WC gives Hf1 Si1 Ti1 in P4/nmm, #129 (under uniaxial strain of +2.4% in the [110] direction) a density of states within about 0.2 eV of the Fermi level of 0.825 states/eV per atom.
PBEsol predicts that Ca2 Mg3 Pd1 in R3̄m, #166 (remark: doubtful) has a density of states within about 0.2 eV of the Fermi level of 0.551 states/eV per atom.
HSE06 gives BaAu2BP in I4mm a density of states within about 0.2 eV of the Fermi level of 0.274 states/eV per atom.
mTASK gives As2 B5 Bi2 Sb1 in R3m, #160 a computed band gap of 0.6 eV.
PET-MAD-S 1.6 (machine-learned potential) predicts that Au1 Zn4 Zr1 in P6/mmm, #191 has a shear modulus (Hill average) of 48.33 GPa, a Young's modulus (Hill average) of 126.5 GPa, an elastic constant C11 of 186.0 GPa, an elastic constant C12 of 80.14 GPa, an elastic constant C13 of 71.47 GPa and an elastic constant C33 of 176.7 GPa.
HISS gives Cu1 Ni1 Ti1 Zn1 in F4̄3m, #216 a computed band gap of 0.0 eV.
PBEsol predicts that ordered Ti₂Mg₀.₂₅Cd₀.₇₅ in C2/m, #12 (remark: doubtful: the average over energy may be far from the value at the Fermi level itself, and can even change the other way) has a density of states within about 0.4 eV of the Fermi level of 0.767 states/eV per atom.
AM05 gives Ir1 Pt1 Si2 in Pmc2₁, #26 a volume of 14 Å³/atom.
AM05 gives TiPdGe in F-43m an energy of formation of -0.6 eV/atom.
SevenNet-0 (machine-learned potential) predicts that C3 Hf2 V2 in I4/mmm, #139 has an energy of formation of -0.5 eV/atom.
PET-OMAD-S (machine-learned potential) predicts that In1 La1 N1 Y2 in P4/mmm, #123 (remark: doubtful: the cell and its end members may not have kept one structure) has an energy of mixing from La3InN and Y3InN in the Pm-3m structure of 64.34 meV/atom.
PBEsol gives Al3 Cu1 Ga1 In1 O8 in R3m, #160 (-1% (0001) biaxial strain) an energy relative to the unstrained cell of 2.021 meV/atom and a mean in-plane stress, positive in tension of -3.247 GPa.
SCAN gives As1 F8 Mg1 O2 V1 in Cm, #8 (remark: doubtful: it includes the strain energy of another functional's geometry) an energy of formation of -2.7 eV/atom.
PET-OMat-S (machine-learned potential) predicts that C1 V2 in P3̄m1, #164 has a volume of 11 Å³/atom. In experiments on C1 V2 (Pbcn), the volume is 10.99 Å³/atom (diffraction).
PBEsol predicts that MnGa2S3O in P1 has a transverse speed of sound in a polycrystal of 2.537 km/s and an elastic Debye temperature of 315.9 K.
PET-OMat-S (machine-learned potential) gives As1 B4 P1 Sb2 in Pmm2, #25 a lowest optical phonon at the zone centre (negative if imaginary) of 109.2 cm⁻¹, a mean lattice thermal conductivity at 300 K of 132.0 W/(m K) and a mean lattice thermal conductivity at 300 K with a single isotope of each element of 157.8 W/(m K).
r2SCAN predicts that Ba2 La1 O6 Ta1 in C2/m, #12 (at p = 10 GPa) has a lowest optical phonon at the zone centre (negative if imaginary) of 75.12 cm⁻¹.
Stillinger-Weber (force field) predicts that ordered Hg₀.₂Cd₀.₈S₀.₄Te₀.₆ in R3m, #160 has a bulk modulus of 48 GPa.
PBEsol gives Hf1 Nb8 in I4/mmm, #139 (lattice parameters set to Nb₈V values) (remark: without LO-TO splitting) a top optical phonon of 228 cm-1.
HSE06 predicts that Au1 Ni1 Y1 Zn1 in R3m, #160 (lattice parameters set to YNiCuZn values) has a lowest optical phonon at the zone centre (negative if imaginary) of 99.05 cm⁻¹.
HSE06 predicts that ordered W₀.₈Mo₀.₂ in C2/m, #12 has a computed band gap of 0.0 eV.
HSE06 predicts that Ge2 W1 in I4/mmm, #139 (remark: doubtful: it includes the strain energy of another functional's geometry) has an energy of formation of 0.1 eV/atom.
HSE06 predicts that Cs4BaSr3Bi4 in I-42m (+0.8% biaxial strain in the (001) plane) has a lattice constant a of 8.373 Å, a lattice constant c of 17.96 Å, a density of 4.662 g/cm³, a mean distance to the nearest neighbour of 3.578 Å, a shortest distance from Ba to its first shell of neighbours of 3.501 Å and a longest distance from Ba to its first shell of neighbours of 3.501 Å.
HSE06 predicts that Fr1 In1 S2 in C2/c, #15 (remark: doubtful: it relaxed to a cell whose proportions differ from the given one's by over 8%) has a computed smallest direct gap of 3.424 eV and a hole mass (harmonic mean over directions) of 1.536 m_e.